HSE03 run on Mo2IrSi3 (P4/mmm), +3% biaxial strain in the (110) plane, other dimensions held (remark: without LO-TO splitting) finished: ω_max(Γ) = 335 1/cm
HISS+SOC run on Be2Cu (Fd-3m) finished: V/N = 8.9 Å³/atom
PET-MAD-S 1.6 (machine-learned potential) run on Tl2ZrF6 (thallium zirconium fluoride) (P-3m1, No. 164), external pressure of 2.5 GPa finished: V/N = 16.2 Å³/atom
GFN1-xTB (tight binding) run on GaAlP2 (gallium aluminum phosphide) (R-3m, No. 166), (0001) plane strained biaxially by +1% finished: strain energy Es = 1.392 meV atom⁻¹, half-trace of the in-plane stress tensor (compression negative) = 0.940 GPa
mBEEF run on Pd-Au-In compound Pd2AuIn4 (C2/m, No. 12), applied [010]–[001] shear of +1.5% finished: N(E) within ~0.2 eV of EF = 0.390 states/eV per atom
AM05 run on α-quartz silicon(IV) oxide (P3221, No. 154), external pressure of 12 GPa finished: calculated minimum direct energy gap = 6.752 eV [experiment: SiO2 (P42/mnm) at ambient pressure: optical gap = 8.75 eV (single crystal, 290 K, optical absorption threshold)]
DFT (PBEsol) run on CsRbCd2P2 (cesium rubidium cadmium phosphide) (P4mm, No. 99), (001) plane strained biaxially by +1.6% finished: V/N = 28.3 Å³/atom
HISS run on Ta-Hg compound Ta3Hg (Pm-3n, No. 223) finished: lowest optical phonon frequency at Γ (imaginary shown as negative) = 56.28 1/cm
HSE06 hybrid DFT run on ZrHfNbN3 (P3m1) finished: N(E) within ~0.2 eV of EF = 0.273 states/eV per atom, modulus of rigidity (Hill average) = 173.1 GPa, modulus of elasticity (Hill average) = 434.3 GPa, elastic stiffness c11 = 506.7 GPa, elastic stiffness c12 = 167.3 GPa, elastic stiffness c13 = 208.5 GPa
TM run on W-Mo-Ir-Ru compound WMoIrRu (Pmmm, No. 47) finished: N(E) within ~0.2 eV of EF = 0.769 states/eV per atom, ⟨vF⟩ = 6.026 10⁵ m/s
DFT-LDA run on Cd3Hg3S4Se2 (P3m1, No. 156) finished: ΔEf = -0.43 eV/atom
mBJ run on Ag2CO3 (P21/m), -0.75% biaxial strain in the (010) plane finished: calculated minimum direct energy gap = 2.455 eV
DFT-LDA run on Mg2HgZn3Te6 (magnesium mercury zinc telluride) (P3m1, No. 156) finished: V/N = 30.4 Å³/atom
HSE06+D3 run on Y2H2Se3S (Pm, No. 6) finished: ⟨dNN⟩ for Se = 1.898 Å, ⟨dNN⟩ for S = 2.762 Å
DFT (PBEsol) run on Ca4Po3Te (Pm-3m, No. 221), +3.6% biaxial strain in (001), no Poisson relaxation finished: calculated minimum direct energy gap = 1.417 eV
DFT-LDA run on rhombohedral graphite (carbon) (R-3m, No. 166), [11-20] axis strained uniaxially by +1% finished: V/N = 8.7 Å³/atom [experiment: unstrained C (R-3m): volume = 8.74 Å³/atom (diffraction)]
Stillinger-Weber (force field) run on Cd3Zn4Se7 (cadmium zinc selenide) (R3m, No. 160), +2% biaxial strain in (0001), no Poisson relaxation finished: strain energy Es = 9.542 meV atom⁻¹, half-trace of the in-plane stress tensor (compression negative) = 2.984 GPa
OFR2 run on LaPtGe2Sn (I4mm, No. 107) finished: N(E) within ~0.2 eV of EF = 0.285 states/eV per atom
HSE06 hybrid DFT run on Ti-W compound Ti5W4 (P-3m1, No. 164) finished: ΔEf = 0.10 eV/atom
r2SCAN+D3(BJ) run on YAsSe4 (P-1, No. 2), external pressure of 0.5 GPa finished: lowest optical phonon frequency at Γ (imaginary shown as negative) = 53.67 1/cm
optB88-vdW run on barium hexafluoronickelate(IV) (R-3m, No. 166), [1-100] axis strained uniaxially by +2% finished: strain energy Es = 1.055 meV atom⁻¹, uniaxial tensile stress (negative in compression) = 1.246 GPa
r2SCAN meta-GGA run on Ta-V compound Ta5V (P4/mmm, No. 123), [110] axis strained uniaxially by -1.5% finished: N(E) within ~0.2 eV of EF = 1.410 states/eV per atom, strain energy Es = 1.720 meV atom⁻¹, uniaxial tensile stress (negative in compression) = -2.261 GPa
HSE06 hybrid DFT run on SnHg4Se2Te3 (Cm) finished: calculated band gap Eg = 0.00 eV
DFT-LDA run on Nb2S3O (Pm) finished: calculated band gap Eg = 0.00 eV
HISS run on L21 NbRu2Al, [111] axis strained uniaxially by +1.5% finished: V/N = 14.3 Å³/atom [experiment: unstrained NbRu2Al (Fm-3m): volume = 14.43 Å³/atom (diffraction)]
PBEsol+D3(BJ) run on MgCdS2 (magnesium cadmium sulfide) (R3m, No. 160) finished: V/N = 23.3 Å³/atom
HSE06 hybrid DFT run on Mg3Cd3Se2Te4 (P3m1, No. 156), (0001) plane strained biaxially by -1% finished: calculated minimum direct energy gap = 1.701 eV
r2SCAN meta-GGA run on Sn2Ge7Si (Imm2) (remark: doubtful: the gap is so narrow that the bands may be crossed or inverted) finished: calculated band gap Eg = 0.07 eV
DFT-LDA run on MgZnSe2 (magnesium zinc selenide) (P-4m2, No. 115) finished: V/N = 23.5 Å³/atom
SevenNet-l3i5 (machine-learned potential) run on La3Zn2Si (lanthanum zinc silicide) (P4/mmm, No. 123) (remark: without LO-TO splitting) finished: ω_max(Γ) = 221 1/cm
BLYP run on Mg-Sc-In compound MgSc2In (Fm-3m, No. 225) finished: ΔEf = -0.26 eV/atom
OFR2 run on Zr-Au-Ga compound ZrAuGa2 (P4/mmm, No. 123) finished: ΔEf = -0.55 eV/atom